Computed values

When CuAgSiSe3 (P21) is calculated with r²SCAN, the theoretical band gap is 0.92 eV. We ran HSE06 on CoPt2Al4 (R-3m) (+2.4% biaxial strain in the (0001) plane) and found that its atomic volume is 14.9 Å³ per atom. When CsKBe2Br6 (Cm) (-0.75% biaxial strain in the (100) plane) is calculated with r²SCAN, the atomic volume is 32.0 Å³ per atom. When Hg4STe3 (R3m) is calculated with PET-OMat-S (machine-learned potential), the lowest zone-centre optic mode frequency (negative when imaginary) is 17.96 cm^-1. We ran BLYP+D3 on BiAsTe3 (P21/m) and found that its directionally averaged hole effective mass (harmonic mean) is 0.526 m_e. When Cd5ZnSeS3Te2 (Cm) (-2% biaxial strain in the (010) plane) is calculated with PET-OMAD-S (machine-learned potential), the strain energy per atom is 4.958 meV atom⁻¹ and the mean in-plane stress (negative in compression) is -1.417 GPa. We ran HSE06 on AgGe (Cmcm) (remark: doubtful) and found that its average Fermi velocity is 8.970 10⁵ m/s. We ran LDA on RbBeP (P63/mmc) (on the lattice of KBeP) and found that its theoretical smallest valence-to-conduction band gap at the same k-point is 1.056 eV. We ran revM06 on Sb2SSeTe (P21/m) and found that its theoretical band gap is 1.66 eV. In the lab, Rh (Fm-3m) shows a product of resistivity and mean free path of 4.5 10⁻¹⁶ Ω m² (film, by Fuchs' model, Fuchs-Sondheimer fit of resistivity against thickness). In the lab, Rh (Fm-3m) at ambient pressure shows a plasma energy of 5.19 eV (from infrared Drude fit, optical) and a plasma energy of 4.16 eV (from infrared Drude fit, optical). When hcp Rh (P63/mmc) (at 4 GPa) is calculated with r2SCAN+rVV10, the DOS within ~0.2 eV of EF is 1.569 states/eV per atom, the polarization-averaged intraband plasma energy is 8.658 eV, the Drude ħω_p (ab-plane component) is 8.124 eV, the c-axis Drude plasma frequency is 9.639 eV, the bulk resistivity × MFP, directional mean is 3.639 10⁻¹⁶ Ω m² and the in-plane ρ0 × λ (⊥ c) is 4.462 10⁻¹⁶ Ω m². When MgZn2HgTe4 (Pm) is calculated with HISS, the theoretical band gap is 1.75 eV. When Zn3AsCl3 (Pm) is calculated with B1WC, the theoretical band gap is 2.12 eV. Measurements on MgSnO3 (phase not stated) find an optical gap of 3.38 eV (film, direct allowed, spray-deposited from 1:1 Mg:Sn solution, annealed at 500 C, Tauc plot). When MgSnO3 (P21/m) (+3% biaxial strain in the (001) plane, other dimensions held) is calculated with SOGGA11-X, the theoretical band gap is 5.22 eV. When AgAlS2 (I-42d) is measured, the band gap is 3.13 eV (single crystal, room-temperature gap). When AgAlS2 (P3m1) is calculated with r2SCAN+D3(BJ), the theoretical smallest valence-to-conduction band gap at the same k-point is 2.448 eV. We ran PET-MAD-S 1.6 (machine-learned potential) on cubic antiperovskite Li3OI and found that its K0 is 48 GPa. When Zr2AuAl3 (R-3m) is calculated with EAM (force field), the shear modulus (VRH average) is 26.60 GPa, the VRH-averaged elastic modulus E is 74.05 GPa, the elastic constant C11 is 152.8 GPa, the elastic constant C12 is 99.60 GPa, the elastic constant C13 is 92.69 GPa and the elastic constant C33 is 150.2 GPa.